Na8IrHF12 in C2/m | r²SCAN | calculated electronic band gap: 2.57 eV
KSbTe2 in R-3m | r²SCAN+rVV10 | atomic volume: 35.2 Å3/atom
SnPtTh in P63mc | r²SCAN | atomic volume: 24.5 Å3/atom
BP5 in Amm2 | time-dependent LDA | main EELS peak energy (TDDFT): 19.7 eV
TaTiB4 in Immm | r²SCAN | calculated electronic band gap: 0.00 eV
S2I2 in Aea2 | r²SCAN, of the electrons alone, at long wavelengths | refractive index (RI): 2.534 | linear birefringence: 1.337
HfYN2 in R-3m | r²SCAN, for the best-conducting or the mean polarisation | energy of the lowest-lying plasmon mode for the most conducting or the mean polarization: 2.52 eV
YC4 in Cmcm | r²SCAN | atomic volume: 11.4 Å3/atom
AgNb4Hf2 in I4/mmm | PBEsol | intrinsic (phonon-limited) resistivity along the easy transport direction at 300 K: 30.60 micro-ohm cm | maximum-to-minimum directional resistivity ratio: 2.75 | ρph(77 K) from Ziman's resistivity formula: 6.61 micro-ohm cm | temperature coefficient of the phonon-limited resistivity at 300 K: 0.36 % per K | τ_Drude(300 K): 5.1 fs | Drude plasma frequency ωp from PBEsol: 4.99 eV
Pd3Tl2S4 in Fmmm | r²SCAN | magnetic moment per atom: 0.00 μ_B/atom
CsSrAs in Pnma | HSE06+D3 | E_f: -0.97 eV per atom
In2MgLi in P4/mmm, wavelength: 225, thickness: 10 | r²SCAN, from the optical spectrum | free-carrier plasma frequency ωp: 8.16 eV
Sn7Rh4 in I4mm | r²SCAN | density: 9.22 g/cm³ | decomposition energy (negative if stable): 118 meV per atom | cohesive energy: 4.36 eV per atom | DOS at EF: 0.40 per eV per atom
SnRe3As6 in I4/mmm | r²SCAN+rVV10 | atomic volume: 17.2 Å3/atom
AuPtLi2 in I4/mmm | PBEsol | magnetic moment per atom: 0.00 μ_B/atom
alpha-cristobalite SiO2 | r²SCAN | E_f: -3.02 eV per atom; vs measured: formation enthalpy = -909 kJ/mol (α-cristobalite, 298 K)
Ti2CN in I41/amd | r²SCAN | atomic volume: 9.8 Å3/atom
MgLaSb2 in P4/nmm | r²SCAN+rVV10 | maximum magnetic moment on an individual atom: 0.10 μB | magnetic polarization J: 0.04 T | absolute spin polarisation at the Fermi level: 37 % | ferromagnetic stabilization energy relative to the lowest competing magnetic order: 14 meV per magnetic atom
GaGeP in Pmn21, gap: HSE06, wavelength: 589, thickness: 500 | r²SCAN with independent particles and HSE06's gap | polarization-dependent absorption edge shift: 0.28 eV | absorption coefficient at 589 nm: 1.94 per μm | maximum theoretical power conversion efficiency (PCE) of a solar absorber layer 500 nm thick: 17.3 % | IPA optical dielectric constant: 10.95
monazite-type BiPO4 in P21/c | r²SCAN | E_f: -2.09 eV per atom; vs measured: formation enthalpy = -1173 kJ/mol (monoclinic)
Li2Mg5Cu in P4/mmm | a learned potential, Reuss's bound at 300 K, on a structure that the potential relaxed and DFT didn't | Reuss bulk modulus at 300 K from a machine-learning interatomic potential: 34.5 GPa
Mg6Ca2SrN6 in P-3m1 | r²SCAN | E_f: -0.94 eV per atom
NbBaO2N in Pmc21 | HSE06 | calculated electronic band gap: 2.59 eV; vs measured: NbBaO2N (alloy, Pm-3m): band gap = 1.7 eV
AgPdTh4 in I422 | r²SCAN | E_f: -0.28 eV per atom